First-principles data

Compound & Space group & Functional & Result & experiment \\
\hline
hexagonal lanthanum bromide & - & r2SCAN+rVV10 & a-axis length 7.964 angstrom; c-axis lattice parameter 4.509 angstrom & a = 7.965, c = 4.512 Å (diffraction) \\
antimony telluroiodide & C2/m, monoclinic & PBE+D3 & a-axis length 13.631 angstrom; b 4.212 angstrom; c-axis lattice parameter 9.142 angstrom; lattice parameter β 128.44 degrees & a = 13.698, b = 4.229, c = 9.191 Å (monoclinic, single crystal, single-crystal XRD, on the paper's own axes) \\
potassium tetraborate & P-1, triclinic & HSE06+D3 & a-axis length 6.442 angstrom; b 9.522 angstrom; c-axis lattice parameter 10.338 angstrom; α 89.42 degrees; lattice parameter β 77.23 degrees; unit-cell parameter γ 78.81 degrees & - \\
strontium hydroxide & Pnma, orthorhombic & revTPSS & a-axis length 9.882 angstrom; b 3.940 angstrom; c-axis lattice parameter 6.057 angstrom & - \\